Sc₃Sn₇ (Cmmm) by r²SCAN -> formation energy -0.35 eV per atom
AlP₃O₉ (Cc) by r²SCAN -> formation energy -2.54 eV per atom
Co₂VGa (Fm3̄m) by r²SCAN -> formation energy -0.32 eV per atom; vs lab value: formation enthalpy = -113 kJ/mol, or -0.294 eV per atom (at 298 K, by direct synthesis calorimetry)
NiPt3Cu12 (P4/mmm) by r²SCAN -> formation energy -0.11 eV per atom
AgHfSi₂O₇ (C2) by r²SCAN -> formation energy -2.67 eV per atom
BaYMn4P4 (P4/mmm) by r²SCAN -> formation energy -0.97 eV per atom
Ta2Nb5Sn (I4/mmm) by r²SCAN -> formation energy -0.05 eV per atom
TlSc3(BO3)4 (R32) by r²SCAN -> formation energy -2.86 eV per atom
Ti₄AsPN₂ (P6̄m2) by r²SCAN -> formation energy -1.50 eV per atom
K2NaHoCl6 (P21/c) by r2SCAN+rVV10 -> formation energy -2.48 eV per atom
Y₄ScIr₅ (P4/mmm) by r²SCAN -> formation energy -0.90 eV per atom
LaIrPdSn₂ (P4/nmm) by r²SCAN -> formation energy -0.76 eV per atom
Y₆SnTe₃S₂ (C2/m) by r2SCAN+rVV10 -> formation energy -1.71 eV per atom
TaMnPd14 (P4/mmm) by r²SCAN -> formation energy -0.26 eV per atom
NiMn₂Se₄ (Fd3̄m) by r²SCAN -> formation energy -0.66 eV per atom
CsGaH₄ (P4₂/nmc) by r²SCAN -> formation energy -0.28 eV per atom
CsCaNpBr₆ (P3̄1c) by r2SCAN+rVV10 -> formation energy -2.06 eV per atom
V₆AlSb (Amm2) by r²SCAN -> formation energy -0.18 eV per atom
CaC₁₂ (P6/mmm) by r2SCAN+rVV10 -> formation energy -0.03 eV per atom
GaP2O6F (C2/c) by r²SCAN -> formation energy -2.31 eV per atom
MgPtAu4 (C2/c) by r²SCAN -> formation energy -0.27 eV per atom
Sc₄ZrCo (C2/m) by r²SCAN -> formation energy -0.06 eV per atom
Ba₂RhPdBi₄ (Amm2) by r2SCAN+rVV10 -> formation energy -0.72 eV per atom
MgHf₄In₅ (P4/mmm) by r²SCAN -> formation energy -0.22 eV per atom
Rb3Sc2F9 (R-3c) by r²SCAN -> formation energy -3.75 eV per atom
MnPd₅In₂ (Fmmm) by r²SCAN -> formation energy -0.49 eV per atom
La₈MgZn₂ (C2/m) by r²SCAN -> formation energy -0.13 eV per atom
YHfSbO₆ (P3̄1c) by r²SCAN -> formation energy -2.95 eV per atom
Hf₂Mo₃Si (P6₃/mmc) by r²SCAN -> formation energy -0.36 eV per atom
SrCa₃Ni₈ (R3m) by r²SCAN -> formation energy -0.06 eV per atom
Gd₂AlSiI₂ (P3m1) by r2SCAN+rVV10 -> formation energy -1.13 eV per atom
Ca₁₀V₆O₂₅ (P3̄) by r²SCAN -> formation energy -3.07 eV per atom